L12 TaRh3, +2.4% strain along [001], no Poisson relaxation
functional: r2SCAN
density of states within about 0.2 eV of the Fermi energy: 0.510 states/eV per atom
mean Fermi velocity ⟨vF⟩: 5.397 10⁵ m/s
energy relative to the unstrained structure: 11.27 meV/atom
applied uniaxial stress (σ > 0 for tension): 10.16 GPa

Sn3Ge2SiN8 (R3m), at 3 GPa
functional: PBEsol
remark: without LO-TO splitting
highest Γ-point phonon frequency: 796 cm⁻¹

Cs5H4F (C2/m)
functional: r2SCAN
remark: doubtful
hole effective mass (harmonic mean over directions): 1.405 m_e

BiPO4 (#63), at 6 gigapascals
functional: r2SCAN
lowest zone-centre optic mode frequency (negative when imaginary): -30.78 cm⁻¹
mean electronic dielectric constant ε∞: 4.024
directionally averaged long-wavelength refractive index: 2.006

ZnHgO2 (#15)
functional: PBEsol
computed energy band gap: 0.90 eV

Ba2SrCaC4O12 (Pm)
functional: r2SCAN
lowest zone-centre optic mode frequency (negative when imaginary): 62.55 cm⁻¹
mean electronic dielectric constant ε∞: 2.686
directionally averaged long-wavelength refractive index: 1.639

Fe3Mo3Pt2 (#155)
functional: PBEsol
density of states within about 0.2 eV of the Fermi energy: 1.015 states/eV per atom
spin polarization around the Fermi energy: -15.07 %
G_VRH: 77.10 GPa
VRH Young's modulus: 207.9 GPa
C11: 342.3 GPa
C12: 181.3 GPa

KGaGe (#194)
functional: r2SCAN
effective mass of electrons: 0.34 m_e

YLuO3 (#155)
functional: optB88-vdW
remark: doubtful: it includes the strain energy of another functional's geometry
formation energy: -3.87 eV atom⁻¹

InGa5AlP7 (#160)
functional: PBEsol
remark: doubtful
mean electronic dielectric constant ε∞: 10.40
orientation-averaged phonon thermal conductivity at room temperature: 34.85 W/mK
κL (⊥ c, 300 K): 41.45 W/mK
c-axis κ_lat at room temperature: 21.66 W/mK
isotropic average of the lattice thermal conductivity tensor at room temperature in the absence of isotopic disorder: 36.45 W/mK
directionally averaged long-wavelength refractive index: 3.225

In4Ga2P3As3 (P3m1)
functional: r2SCAN
remark: without LO-TO splitting
highest Γ-point phonon frequency: 364 cm⁻¹

Sc3NiCu2 (#65), at 2 gigapascals
functional: CHGNet 0.3.0 (machine-learned potential)
cell volume per atom: 16.4 Å³/atom

Si3C (#115), under biaxial strain of +1.6% in the (001) plane
functional: PBEsol+D3(BJ)
energy relative to the unstrained structure: 4.041 meV/atom
average in-plane normal stress (+ tensile, − compressive): 3.131 GPa

MnTiF6 (#148)
functional: BLYP
highest spin moment of any atom: 4.520 μB

hcp Mg (#194)
functional: r2SCAN
unit-cell edge length a: 3.192 Å
cell parameter along the c axis: 5.112 Å
density ρ: 1.790 g/cm³
average nearest-neighbor distance: 3.151 Å
minimum first-shell coordination distance d_min of Mg: 3.151 Å
largest Mg–ligand distance in the first coordination shell: 3.192 Å
measured: a = 3.209, c = 5.213 Å (hcp, 293 K), density 1.74 g/cm³ (hex)

Zr3S4Te2 (#156), -3% biaxial strain in (0001), no Poisson relaxation
functional: r2SCAN+D3(BJ)
average nearest-neighbor distance: 2.614 Å
minimum first-shell coordination distance d_min of Te: 2.884 Å
largest Te–ligand distance in the first coordination shell: 2.887 Å

KTlH2F4 (#97)
functional: r2SCAN
static dielectric constant κ: 13.2

eta-AuSn4 (Ccce), +1.6% biaxial strain in the (010) plane
functional: HSE06
density of states within about 0.2 eV of the Fermi energy: 0.397 states/eV per atom
energy relative to the unstrained structure: 2.816 meV/atom
average in-plane normal stress (+ tensile, − compressive): 1.195 GPa

KTlS3 (#36), under +3.38% shear between [001] and [010]
functional: HSE06
computed Eg^dir: 1.821 eV

GaOCl (#11)
functional: rVV10
remark: without LO-TO splitting
highest Γ-point phonon frequency: 646 cm⁻¹

InAlPSb (#25), under biaxial strain of -1% in the (001) plane
functional: LDA
cell volume per atom: 26.2 Å³/atom

ZrCu2Hg (Fm-3m), on the lattice of ZrCu2Zn
functional: mBEEF
density of states within about 0.2 eV of the Fermi energy: 0.297 states/eV per atom
mean Fermi velocity ⟨vF⟩: 6.066 10⁵ m/s

CdZn3O4 (R3m), -2.4% biaxial strain in the (11-20) plane, other dimensions held
functional: HSE06
average nearest-neighbor distance: 1.960 Å
minimum first-shell coordination distance d_min of Cd: 2.108 Å
largest Cd–ligand distance in the first coordination shell: 2.157 Å

AlP (P42/mnm), +1.5% biaxial strain in the (100) plane, other dimensions held
functional: HSE06
computed Eg^dir: 2.492 eV
measured: unstrained AlP (cubic, F-43m): smallest direct gap 3.6 eV (4.2 K, at Γ point)

CsRbAuBr (F-43m), on the lattice of CsRbAuI
functional: r2SCAN0
computed energy band gap: 4.62 eV

BaSb2O6 (#123), under biaxial strain of +1% in the (001) plane
functional: MS1
cell volume per atom: 14.5 Å³/atom
measured: unstrained BaSb2O6 (P-31m): volume 15.59 Å³/atom (294 K, diffraction)

Au5Al (#189)
functional: r2SCAN
density ρ: 16.45 g/cm³
average nearest-neighbor distance: 2.836 Å
unit-cell edge length a: 5.032 Å
cell parameter along the c axis: 4.658 Å
Au-site bond length averaged over the 12 nearest neighbours: 2.892 Å

Sr2ScTaO6 (P4/mmm)
functional: HSE06+BSE
refractive index at 589 nm including excitonic effects: 2.234

WTiSi3C5 (#156), under uniaxial strain of -0.8% in the [11-20] direction
functional: HISS
computed energy band gap: 0.00 eV

AlGa5N6 (#146)
functional: r2SCAN
effective mass of electrons: 0.21 m_e

HfAuNiCu (Pmmm)
functional: r2SCAN+rVV10
density of states within about 0.2 eV of the Fermi energy: 0.961 states/eV per atom
mean Fermi velocity ⟨vF⟩: 2.824 10⁵ m/s

Sc4In3N7 (R3m)
functional: optB88-vdW
computed energy band gap: 0.84 eV